{"formula": "(110)-oriented ordered InP0.5As0.5 surface", "sg": "I-42d, tetragonal", "case": "slab thickness = 17.2 Å", "xc": "PBE", "calculated energy band gap [eV]": 0.6}
{"formula": "GaBAl10N12", "sg": "P1, triclinic", "xc": "PBE", "calculated energy band gap [eV]": 3.7}
{"formula": "MgSiTe3", "sg": "R3m, rhombohedral", "xc": "rVV10", "calculated energy band gap [eV]": 0.0}
{"formula": "ordered Ge0.25Si0.75", "sg": "Cmcm, orthorhombic", "xc": "revTPSS", "calculated energy band gap [eV]": 0.4}
{"formula": "(110)-oriented thortveitite-type In2Si2O7 surface", "case": "slab thickness = 5.2 Å", "xc": "HSE06@PBE", "calculated energy band gap [eV]": 3.7}
{"formula": "La3TiO6", "sg": "P-62m, hexagonal", "xc": "r2SCAN", "calculated energy band gap [eV]": 0.0}
{"formula": "YNi4B", "sg": "P6/mmm, hexagonal", "lab value": "band gap = 0 eV (a metal, no gap)", "xc": "PBE", "calculated energy band gap [eV]": 0.0}
{"formula": "K4ZnP2", "sg": "R-3m", "xc": "LDA", "calculated energy band gap [eV]": 0.8}
{"formula": "(100)-oriented GaAl2Sb3 surface", "sg": "Imm2, orthorhombic", "case": "slab thickness = 6.5 Å", "xc": "PBEsol", "calculated energy band gap [eV]": 0.0}
{"formula": "monoclinic As2Se3", "sg": "P2_1/c, monoclinic", "lab value": "band gap = 1.8 eV", "xc": "r²SCAN+rVV10", "calculated energy band gap [eV]": 1.5}
{"formula": "GaTaTe4", "sg": "P2/m, monoclinic", "case": "two-dimensional (2D) nanosheet, 2-layer-thick film", "xc": "PBE+rVV10L", "calculated energy band gap [eV]": 0.0}
{"formula": "zinc-blende SiGe", "sg": "F-43m", "case": "(110) surface, 9.9 Å film, hydrogen-capped", "lab value": "Si0.5Ge0.5 (alloy, amorphous): optical gap = 1.45 eV (film, hydrogenated a-Si,Ge:H, about 50 at.% Ge, glow discharge, Tauc plot)", "xc": "HSE06@PBE", "calculated energy band gap [eV]": 1.8}
{"formula": "Sb2SSeTe", "sg": "Pm, monoclinic", "case": "two-dimensional (2D) nanosheet, 2-layer-thick film", "xc": "PBEsol+D3(BJ)", "calculated energy band gap [eV]": 0.3}
{"formula": "tetragonal γ-LiAlO2", "xc": "LAK", "calculated energy band gap [eV]": 5.7}
{"formula": "GeSn4SiN8", "sg": "Pm, monoclinic", "xc": "WC", "calculated energy band gap [eV]": 0.8}
{"formula": "AlInSc2O6", "sg": "Cm", "xc": "PBE0", "calculated energy band gap [eV]": 5.3}